Calculated properties

crystal  symmetry  method  remark  highest optical phonon frequency at Γ [cm-1]  experiment
fluorite calcium fluoride  -  DFT-PBE  without LO-TO splitting  306  highest zone-centre phonon 323 cm⁻¹ (fluorite, single crystal, 300 K, Raman spectroscopy)
SrTiSi2  Pmc21, no. 26  DFT-PBE  without LO-TO splitting  394  -
ZnSnN2 (zinc tin nitride)  R3m, no. 160  PET-OMat-S+D3(BJ) (machine-learned potential)  without LO-TO splitting  625  -
LiCoOSe  R3m  PET-OMat-S (machine-learned potential)  without LO-TO splitting  415  -